First-principles data

r2SCAN meta-GGA predicts that Nb₂HfN [P4/nmm, #129] (+1% biaxial strain in the (001) plane) (remark: doubtful: the average over energy may be far from the value at the Fermi level itself, and can even change the other way) has a density of states N(E) averaged over approximately EF ± 0.2 eV of 0.699 states/eV per atom.
r2SCAN+rVV10 predicts that CuPt₃ [I4/mmm, #139] (on the lattice of Co3Cu) has a density of states N(E) averaged over approximately EF ± 0.2 eV of 0.772 states/eV per atom and a mean Fermi velocity ⟨vF⟩ of 3.922 10⁵ m/s.
vdW-DF3-opt2 gives C11b PdTi₂ (+0.75% biaxial strain in the (110) plane) a density of states N(E) averaged over approximately EF ± 0.2 eV of 0.648 states/eV per atom, a mean Fermi velocity ⟨vF⟩ of 4.016 10⁵ m/s, a strain energy per atom of 1.341 meV/atom and an average in-plane stress (σxx + σyy)/2 (tensile > 0) of 1.720 GPa.
GGA-PBEsol predicts that SnAu₄Ag [F-43m, #216] has a density of states N(E) averaged over approximately EF ± 0.2 eV of 0.564 states/eV per atom.
GGA-PBEsol gives MnTi₄Hf [C2/m, #12] (-1.2% biaxial strain in the (001) plane) a density of states N(E) averaged over approximately EF ± 0.2 eV of 0.849 states/eV per atom, a strain energy per atom of 3.876 meV/atom and an average in-plane stress (σxx + σyy)/2 (tensile > 0) of -3.229 GPa.
GGA-PBEsol predicts that PtZn3 [P4/mmm] has a density of states N(E) averaged over approximately EF ± 0.2 eV of 0.277 states/eV per atom, a mean Fermi velocity ⟨vF⟩ of 8.747 10⁵ m/s, an isotropic shear modulus μ (Hill approximation) of 28.54 GPa, a Hill-averaged Young's modulus of 79.38 GPa, a C11 of 187.8 GPa and a C12 of 84.92 GPa.
r2SCAN meta-GGA gives WNi6Zn [P4/mmm] (+2% biaxial strain in the (001) plane) a density of states N(E) averaged over approximately EF ± 0.2 eV of 0.290 states/eV per atom, a strain energy per atom of 7.814 meV/atom and an average in-plane stress (σxx + σyy)/2 (tensile > 0) of 5.284 GPa.
HSE06 hybrid DFT predicts that AgAlTe2 [R-3m] has a density of states N(E) averaged over approximately EF ± 0.2 eV of 0.224 states/eV per atom and a mean Fermi velocity ⟨vF⟩ of 5.240 10⁵ m/s.
HSE06 hybrid DFT gives AlCuAgSc [F-43m, #216] a density of states N(E) averaged over approximately EF ± 0.2 eV of 0.302 states/eV per atom, a mean Fermi velocity ⟨vF⟩ of 7.187 10⁵ m/s, an isotropic shear modulus μ (Hill approximation) of 38.27 GPa, a Hill-averaged Young's modulus of 102.1 GPa, a C11 of 130.2 GPa and a C12 of 88.59 GPa.
r2SCAN+D3(BJ)-ATM gives VMgN₂ [R-3m, #166] a density of states N(E) averaged over approximately EF ± 0.2 eV of 0.598 states/eV per atom and a mean Fermi velocity ⟨vF⟩ of 2.926 10⁵ m/s.
HSE06 hybrid DFT predicts that CuCo₂Ti₃ [P-3m1, #164] (remark: doubtful) has a density of states N(E) averaged over approximately EF ± 0.2 eV of 0.327 states/eV per atom, a spin polarisation near the Fermi level of 49.51 % and a max. atomic spin moment ms of 1.775 μB.
DFT-LDA gives Al₅Cu [P-3m1, #164] (on the lattice of AgAl5) a density of states N(E) averaged over approximately EF ± 0.2 eV of 0.418 states/eV per atom.
HSE06 hybrid DFT predicts that Ni₂VSi₂ [I4/mmm, #139] has a density of states N(E) averaged over approximately EF ± 0.2 eV of 0.250 states/eV per atom, a spin polarisation near the Fermi level of -36.19 %, a C11 of 131.7 GPa, a C12 of 209.0 GPa, a C13 of 140.4 GPa and a C33 of 342.2 GPa.
MS-PBEl predicts that NiAu₂Sr₂O₂Se₂ [I4/mmm, #139] has a density of states N(E) averaged over approximately EF ± 0.2 eV of 0.211 states/eV per atom and a spin polarisation near the Fermi level of -65.54 %.
LDA+U predicts that cerium dicarbide [I4/mmm, #139] has a density of states N(E) averaged over approximately EF ± 0.2 eV of 1.439 states/eV per atom and a mean Fermi velocity ⟨vF⟩ of 1.830 10⁵ m/s.
When Co (P63/mmc) is measured, the ordered moment is 1.71 μB (powder, for Co). GGA-PBEsol predicts that hcp cobalt metal [P6₃/mmc, #194] has a density of states N(E) averaged over approximately EF ± 0.2 eV of 0.846 states/eV per atom, a spin polarisation near the Fermi level of -61.84 % and a max. atomic spin moment ms of 1.630 μB.
rev-vdW-DF2 predicts that TiNbSi₂ [Amm2, #38] has a density of states N(E) averaged over approximately EF ± 0.2 eV of 0.623 states/eV per atom and a mean Fermi velocity ⟨vF⟩ of 3.695 10⁵ m/s.
OFR2 gives Y₃As₂Bi [P-3m1, #164] a density of states N(E) averaged over approximately EF ± 0.2 eV of 0.185 states/eV per atom.
r2SCAN-L predicts that Ti4InC2As [P-6m2] has a density of states N(E) averaged over approximately EF ± 0.2 eV of 0.530 states/eV per atom.
WC gives AlInZrY [P4mm, #99] a density of states N(E) averaged over approximately EF ± 0.2 eV of 0.816 states/eV per atom and a mean Fermi velocity ⟨vF⟩ of 3.098 10⁵ m/s.
r2SCAN meta-GGA gives Cr₂La₂O₃S₂ [I4/mmm, #139] (remark: not the ground state) a density of states N(E) averaged over approximately EF ± 0.2 eV of 0.262 states/eV per atom and a spin polarisation near the Fermi level of 99.42 %.
DFT-LDA predicts that L21 AlNi₂Ta has a density of states N(E) averaged over approximately EF ± 0.2 eV of 0.559 states/eV per atom and a mean Fermi velocity ⟨vF⟩ of 3.606 10⁵ m/s.
optB86b-vdW predicts that zirconium digermanide [Fddd, #70] has a density of states N(E) averaged over approximately EF ± 0.2 eV of 0.334 states/eV per atom.
r2SCAN meta-GGA predicts that NiCu2Al4 [I4/mmm] has a density of states N(E) averaged over approximately EF ± 0.2 eV of 0.213 states/eV per atom.